First-principles data

Crystal, Symmetry, System, Functional, Remark, Calculated energy band gap [eV], lab value
(110) SnCuScS3 surface, "Cmc21, orthorhombic", 7.2 Å film, DFT (PBEsol), -, 1.21, -
Cs2AgFeCl6, Fm-3m, "(110) surface, 10.7 Å film", DFT (PBEsol), not the ground state, 0.00, bulk Cs2AgFeCl6 (Fm-3m): band gap 1.55 eV